Simulation summary

r²SCAN run on RbRhS2 (space group #166) finished: volume per atom = 21.1 Å^3/atom
r²SCAN run on TiGaO3 (space group #161) finished: volume per atom = 10.3 Å^3/atom
SCAN+rVV10 run on rock-salt YAs finished: volume per atom = 24.4 Å^3/atom [expt.: volume 24.21 Å³/atom (diffraction)]
HSE06 run on RbVBr6 (space group F-43m) finished: volume per atom = 37.0 Å^3/atom
GGA-PBEsol run on Ti2WAl2 (space group #12) finished: volume per atom = 15.7 Å^3/atom
GGA-PBEsol run on TaSTe (space group #216) finished: volume per atom = 23.7 Å^3/atom
PET-MAD-S 1.6 (machine-learned potential) run on Ti2TaC (space group P63/mmc), at 5 GPa finished: volume per atom = 13.9 Å^3/atom
GGA-PBEsol run on ZrGe2Si3N8 (space group #9) finished: volume per atom = 12.2 Å^3/atom